Calculated properties

compound  symmetry  functional  remark  volume per atom [Å³ per atom]  expt.
Ag2 Sr1  P6/mmm, no. 191  r2SCAN meta-GGA  -  27  Ag2 Sr1 (Imma): volume 25.57 Å³/atom (diffraction)
Hg3 Se2 Te1  P31m, no. 157  r2SCAN meta-GGA  doubtful  32  -
Zn2Hg2SSe3  R3m  BEEF-vdW  -  27  -
As5 S1 Y6  C2/m, no. 12  r2SCAN meta-GGA  -  24  -